Crystal	Space group	Functional	Calculated band gap [eV]	experiment
Yb<sub>4</sub>Sb<sub>2</sub>S	I-42d	HSE	0.96	-
Li<sub>3</sub>AsSe<sub>4</sub>	I-42m	GW (G0W0@r2SCAN)	3.08	-
simmonsite (Na<sub>2</sub>LiAlF<sub>6</sub>)	-	DD-r2SCANH	14.36	-
CaMg<sub>2</sub>Bi<sub>2</sub>	P-3m1	HSE	1.12	-
LiSbTeO6	R3	vdW-DF-cx	2.62	-
CaPbTi<sub>2</sub>O<sub>6</sub>	Amm2	HSE	3.71	-
RaBa<sub>2</sub>Cl<sub>6</sub>	P-62m	HSE	5.88	-
Li<sub>2</sub>Zn<sub>2</sub>SiTe<sub>5</sub>	C2	HSE	2.35	-
BiAlO<sub>3</sub>	Cmcm	HSE	3.63	-
BaGeSe3	Cmc21	HSE	1.93	-
Na<sub>3</sub>Sc(BO<sub>3</sub>)<sub>2</sub>	Pnnm	GW (G0W0@r2SCAN)	5.97	-
rhombohedral NaAsF6	R-3	HSE	8.29	-
Ba3GeO	Imma	HSE	0.35	Ba3GeO (Pnma): optical gap 0.58 eV (at an unstated temperature, by diffuse reflectance, on a polycrystal)
Pt<sub>6</sub>In<sub>2</sub>B	Fm-3m	GGA-PBEsol	0.00	-
SrCd<sub>3</sub>O<sub>4</sub>	Cmmm	r²SCAN	0.66	-
HgZn(SCN)<sub>4</sub>	I-4	HSE	3.64	-
Na<sub>4</sub>SbH	Cmc2<sub>1</sub>	HSE	1.66	-
Pb3O(BO3)F	Pbcm	r2SCAN+rVV10	2.57	-
PtSi<sub>3</sub>P<sub>2</sub>	P1	r2SCAN+rVV10	0.70	-
LuHSe	P-6m2	HSE	2.54	-
Li<sub>3</sub>BaCd<sub>2</sub>P<sub>3</sub>	P6<sub>3</sub>/mmc	HSE	1.37	-
TlInCl<sub>2</sub>	Fm-3m	HSE	2.12	-
In<sub>2</sub>(BF<sub>4</sub>)F	P-1	HSE	3.42	-
K2CuNbS4	C2	r²SCAN	2.01	-
LiPaN<sub>2</sub>	I4<sub>1</sub>/amd	HSE	2.93	-
ordered Hg<sub>0.5</sub>Zn<sub>0.5</sub>Cl<sub>2</sub>	I-4	DD-r2SCANH with spin-orbit coupling	5.20	-
Si<sub>3</sub>As<sub>2</sub>PCl<sub>3</sub>	P31m	HSE	2.85	-
MgSc<sub>2</sub>O<sub>4</sub>	R3m	HSE	5.88	-
SrHgTi2O6	Pmc21	r²SCAN	2.72	-
Li<sub>2</sub>RhIr	P-6m2	r²SCAN	0.00	-
Cs<sub>2</sub>Se<sub>2</sub>	Immm	G0W0 with spin-orbit coupling	3.52	-
Tc<sub>5</sub>ZnGa<sub>3</sub>Si<sub>6</sub>	C2	r²SCAN	0.64	-